## ordered Hf0.5Ti0.5GeO4 in Cmmm
r²SCAN results
volume: 10.4 Å3/atom

## tungsten titanium oxide WTi2O6 in C2
r²SCAN results
remark: doubtful
volume: 20.9 Å3/atom

## ordered HgS0.25Se0.5Te0.25 in P4/mmm
GGA-PBEsol results
volume: 23.6 Å3/atom

## intermetallic BeTa in Cmcm
r²SCAN results
volume: 13.0 Å3/atom

## intermetallic FeRh2In in R-3m
SevenNet-0 (machine-learned potential) results
remark: not the ground state
volume: 15.3 Å3/atom

## potassium platinum arsenide KPt2As2 in I4/mmm
PET-OMat-S (machine-learned potential) results
volume: 24.1 Å3/atom

## Zr2TiS3H3Br3 in Cm
optPBE-vdW results
volume: 18.0 Å3/atom

## AlPOS3 in P1
HSE results
volume: 21.3 Å3/atom

## calcium tin selenide Ca3SnSe4 in P4/mmm
AM05 results
volume: 26.2 Å3/atom

## TiTeHBr in R3m
r2SCAN+D3(BJ) results
volume: 18.7 Å3/atom

## intermetallic Fe2Pd4CuPt in Cmmm
MACE-MPA-0 (machine-learned potential) results
volume: 14.4 Å3/atom

## SbAsP6 in R3
HSEsol results
volume: 20.7 Å3/atom

## intermetallic Ti2AgAl3 in P3m1
EAM (force field) results
volume: 17.2 Å3/atom

## Cs2Ac2SeS3 in Pm
r²SCAN results
volume: 36.2 Å3/atom

## intermetallic Nb3Au in Cmmm
r²SCAN results
volume: 17.7 Å3/atom
expt.: Nb3Au (Pm-3n): volume = 17.73 Å³/atom (diffraction)

## TiSSe in P6_3mc
r2SCAN+D3(BJ) results
volume: 20.7 Å3/atom

## ordered In0.6Ga0.4Sb in I-4m2
GGA-PBEsol results
volume: 32.1 Å3/atom

## Na2CaGeCl6 in R3, at 2 GPa
GGA-PBEsol results
volume: 23.8 Å3/atom

## ordered PbS0.2Se0.8 in R3m
rMS-RPBEl results
volume: 39.2 Å3/atom

## lanthanum tantalum oxide LaTaO4 in I4_1/a
MACE-MPA-0 (machine-learned potential) results
volume: 14.5 Å3/atom
expt.: LaTaO4 (Cmc21): volume = 13.70 Å³/atom (diffraction)

## Sr2PtAl in R3m
r²SCAN results
volume: 34.1 Å3/atom

## anti-ThCr2Si2-type Gd2BiO2, -0.5% uniaxial strain along [001]
r²SCAN results
volume: 20.8 Å3/atom

## Nb6PdAu in Pm-3
LDA results
volume: 16.8 Å3/atom

## platinum cobalt nickel silicide PtCoNi2Si2 in P4mm
PET-OMat-S (machine-learned potential) results
volume: 12.2 Å3/atom

## rubidium lithium iridium iodide Rb2LiIrI6 in P-3m1, at 4 GPa
OFR2 results
volume: 30.6 Å3/atom

## zinc-blende CdSe in F-43m, +1.2% biaxial strain in the (110) plane
r²SCAN results
volume: 29.3 Å3/atom
expt.: unstrained CdSe (P63mc): volume = 28.05 Å³/atom (diffraction)

## cubic BaZrO3, +1% uniaxial strain along [001]
rigid-ion Morse (force field) results
volume: 14.9 Å3/atom
expt.: unstrained BaZrO3 (Pm-3m): volume = 14.73 Å³/atom (diffraction)

## titanium oxide Ti6O in P-31m, +2% uniaxial strain along [11-20]
mBEEF results
volume: 15.3 Å3/atom
expt.: unstrained Ti6O (P-31m): volume = 15.43 Å³/atom (diffraction)

## CdI2-type HfS2
r2SCAN+rVV10 results
volume: 22.3 Å3/atom

## zinc-blende AlP in F-43m
LDA results
volume: 20.0 Å3/atom

## Heusler ScCu2In in Fm-3m
MS-PBEl results
volume: 16.2 Å3/atom
expt.: volume = 16.09 Å³/atom (diffraction)

## copper scandium aluminum oxide Cu3Sc2AlO6 in C2/m
PET-MAD-S 1.6 (machine-learned potential) results
volume: 11.8 Å3/atom